Calculated properties

| formula | space group | case | measured | theory | remark | result |
|---|---|---|---|---|---|---|
| Hf2N3Nb | No. 71 | neutral vacancy on the N sublattice (site 1 of 2), relative to the pure elements, supercell of 30 atoms | - | PBEsol | - | formation energy 3.09 eV |
| Ga3Ta2 | No. 83 | - | - | PBEsol | - | average volume per atom 15.9 A^3/atom |
| cotunnite-type strontium hydride | - | (0 0 1) slab, film thickness 7.2 Å | - | PBEsol | - | VBM depth below vacuum 4.33 eV |
| hcp palladium | No. 194 | (0001) slab, film thickness 6.8 Å | - | PBEsol | - | mean nearest-neighbour distance 2.719 Å; height difference between the highest and lowest nuclei in the film 4.522 Å; smallest interatomic separation 2.719 Å |
| cubic aluminium phosphide | - | (1 1 0) slab, film thickness 7.7 Å | - | PBEsol | - | VBM depth below vacuum 5.79 eV |
| ordered Sc0.5Al0.5N | No. 123 | neutral vacancy on the N sublattice (next to 4 Al and 2 Sc), 64-site supercell | - | PBEsol | - | average nearest-neighbor outward relaxation at the defect site 0.075 Å; maximum host-atom displacement 0.130 Å |
| ordered Sn0.2Ge0.8S0.2Te0.8 | No. 8 | Bi at the Te position (site 4 of 4), 1 of 12 replaced | - | PBE | doubtful: it includes the strain energy of another functional's geometry | substitutional energy 0.94 eV |
| rutile TiO2 | P42/mnm | (100) surface, 4.6 Å film | TiO2 (P42/mnm): ionisation energy 8.2 eV ((110) face) | HSEsol | - | VBM depth below vacuum 9.17 eV |
| tetragonal zirconium oxysulfide | - | (1 0 0) slab, film thickness 9.0 Å | - | PBE | - | E_surf 0.73 J/m2 |
| MnP-type palladium monosilicide | No. 62 | (0 1 0) slab, film thickness 5.2 Å | - | rev-vdW-DF2 | - | density of electronic states g(E) within roughly 0.2 eV on either side of the Fermi level 0.400 states/eV per atom |
| A15 AuNb3 | - | Ni at the Au position, 1 of 8 replaced | - | MACE-MPA-0 (machine-learned potential) | - | substitutional energy 0.23 eV |
| ordered WSe0.5Te1.5 | - | free-standing 2D crystal | - | PBEsol | doubtful | electron affinity 4.46 eV |
| MoN2Zr | No. 187 | W at the Mo position, 8.33% W doping | - | PBEsol | - | density of electronic states g(E) within roughly 0.4 eV on either side of the Fermi level 0.422 states/eV per atom |
| ordered CsMg0.5Cd0.5Br3 | No. 164 | (10-10) slab, film thickness 6.6 Å | - | r2SCAN | - | electron affinity 1.90 eV |
| In2ScAlO6 | R3 | - | - | PBEsol | - | elastic tensor component C44 84.30 GPa; highest zone-center phonon frequency of the computed cell 653.5 cm⁻¹; polycrystalline Poisson's ratio ν (Hill average) 0.295; v_L (polycrystal) 7.093 km/s; v_t (polycrystal) 3.823 km/s; Debye temperature from elastic wave velocities 567.3 K |
| As2GaIn2Sb | No. 156 | - | - | WC | - | density of electronic states g(E) within roughly 0.2 eV on either side of the Fermi level 0.063 states/eV per atom |